{"compound": "rhombohedral molybdenum disulfide", "method": "PBE+D3(BJ)", "remark": "without LO-TO splitting", "maximum zone-center phonon frequency (no LO-TO splitting) [cm-1]": 463, "measured": "MoS2 (P63/mmc): highest zone-centre phonon = 470 cm⁻¹ (300 K, infrared reflectivity)"}
{"compound": "WSnS4 (tungsten tin sulfide)", "space_group": "P-3m1", "method": "PBE+D3(BJ)", "remark": "without LO-TO splitting", "maximum zone-center phonon frequency (no LO-TO splitting) [cm-1]": 406}